scheelite-type MoCaO4, under 8 GPa pressure by r2SCAN -> calculated band gap 3.7 eV; vs experiment: MoCaO4 (I41/a) at ambient pressure: band gap 3.87 eV (powder, optical band gap)